First-principles data

Task: estimate the r2SCAN meta-GGA result for stannite-type GaZn₂CuS₄.
Answer: atomic volume 19.1 Å^3/atom
As measured, it has a volume of 19.03 Å³/atom (299 K, diffraction).

Q: What does DFT (PBEsol) give for Zr₂HfO₆ [Immm, No. 71] (pressurized to 4.5 GPa)?
A: The atomic volume is 10.6 Å^3/atom.

Task: estimate the DFT (PBE) result for ordered Cd₀.₂₅Mg₀.₇₅S₀.₂₅Se₀.₇₅ [R3m, No. 160].
Answer: atomic volume 26.6 Å^3/atom

Q: What does DFT (PBEsol) give for Al₄GaInSb₆ [P3m1, No. 156]?
A: The atomic volume is 29.9 Å^3/atom.

Task: estimate the PET-OMAD-S (machine-learned potential) result for Hf₆CN₅ [C2/m, No. 12] (+1.6% [100] uniaxial strain).
Answer: atomic volume 11.6 Å^3/atom

Q: What does MACE-MPA-0 (machine-learned potential) give for NbHfGe₂O₈ [I-4m2, No. 119]?
A: The atomic volume is 11.7 Å^3/atom.

Q: What does SevenNet-l3i5 (machine-learned potential) give for TiCoIrAl [Pmmm] (-1% biaxial strain in the (010) plane)?
A: The atomic volume is 13.4 Å^3/atom.

Q: What does DFT (PBEsol) give for B20 NiSi?
A: The atomic volume is 11.2 Å^3/atom.
When NiSi (Pnma) is measured, the volume is 12.09 Å³/atom (diffraction).

Task: estimate the revTPSS result for zinc-blende InSb [F-43m] (+1.5% biaxial strain in the (001) plane).
Answer: atomic volume 35.5 Å^3/atom
Measurements on unstrained InSb (F-43m) find a volume of 33.85 Å³/atom (diffraction).

Q: What does DFT (PBEsol) give for WCuN₂ [P6₃/mmc, No. 194]?
A: The atomic volume is 9.7 Å^3/atom.

Task: estimate the DFT (PBEsol) result for CuIn4 [C2/m] (at 6 GPa).
Answer: atomic volume 20.4 Å^3/atom

Q: What does DFT (PBE) give for GaIn₅As₅Sb [P3m1, No. 156]?
A: The atomic volume is 30.0 Å^3/atom.

Task: estimate the PET-MAD-S 1.6 (machine-learned potential) result for MgSiPAs [R3m, No. 160] (+1.5% (0001) biaxial strain).
Answer: atomic volume 23.1 Å^3/atom

Q: What does SevenNet-l3i5 (machine-learned potential) give for PtCu2Al [Cmmm]?
A: The atomic volume is 13.6 Å^3/atom.

Task: estimate the BKS (force field) result for high quartz (SiO₂) (+0.75% [1-100] uniaxial strain).
Answer: atomic volume 13.8 Å^3/atom
Experimentally, unstrained SiO2 (P6222) has a volume of 13.23 Å³/atom (diffraction).

Task: estimate the DFT-LDA result for ordered In₀.₂₅Ga₀.₇₅N [Pm, No. 6].
Answer: atomic volume 12.2 Å^3/atom

Task: estimate the r2SCAN meta-GGA result for WNbGeSi₃ [Cm, No. 8] (pressurized to 8 GPa).
Answer: atomic volume 13.9 Å^3/atom

Q: What does DFT (PBE) give for NbGaSr₂O₆ [Fm-3m, No. 225]?
A: The atomic volume is 12.8 Å^3/atom.

Q: What does DFT (PBEsol) give for MnFeCoSn [F-43m] (-2.25% uniaxial strain along [110])?
A: The atomic volume is 12.6 Å^3/atom.

Task: estimate the SevenNet-l3i5 (machine-learned potential) result for EuSiSb₂ [P3m1, No. 156] (remark: doubtful: it relaxed to a cell whose proportions differ from the given one's by over 8%).
Answer: atomic volume 34.6 Å^3/atom

Task: estimate the PET-OMAD-S+D3(BJ) (machine-learned potential) result for AlGaO₃ [Cm, No. 8] (+1% (001) biaxial strain).
Answer: atomic volume 10.0 Å^3/atom

Task: estimate the DFT (PBE) result for Mn₄CuLiS₈ [F-43m, No. 216].
Answer: atomic volume 16.8 Å^3/atom

Q: What does PET-MAD-S 1.6 (machine-learned potential) give for ordered Ga₀.₇₅Al₀.₂₅N [Cm, No. 8]?
A: The atomic volume is 11.1 Å^3/atom.

Q: What does PET-OMat-S (machine-learned potential) give for CoFeO₂ [P-3m1, No. 164]?
A: The atomic volume is 10.2 Å^3/atom.

Q: What does r2SCAN meta-GGA give for Cd4SSeTe2 [P-42m]?
A: The atomic volume is 31.0 Å^3/atom.

Task: estimate the DFT-LDA result for CdHgO2 [P4/mmm].
Answer: atomic volume 13.3 Å^3/atom
Experimentally, CdHgO2 (C2/m) has a volume of 15.04 Å³/atom (diffraction).

Task: estimate the revPBE result for Sn₂WZrSe₄S₄ [C2/m, No. 12] (-0.75% (100) biaxial strain).
Answer: atomic volume 27.1 Å^3/atom

Q: What does DFT (PBE) give for α-Li₃Sb?
A: The atomic volume is 19.8 Å^3/atom.
Experimentally, it has a volume of 19.88 Å³/atom (diffraction).

Task: estimate the DFT (PBE) result for Fe₂KSe₂ [I4/mmm, No. 139] (pressurized to 1.5 GPa) (remark: doubtful).
Answer: atomic volume 19.2 Å^3/atom

Q: What does DFT (PBEsol) give for K2PbSnCl6 [P4/mmm]?
A: The atomic volume is 33.9 Å^3/atom.

Q: What does revPBE give for InZnY [Imma, No. 74]?
A: The atomic volume is 23.0 Å^3/atom.

Task: estimate the r2SCAN meta-GGA result for SnCoRu₂ [Fm-3m, No. 225] (remark: doubtful).
Answer: atomic volume 14.8 Å^3/atom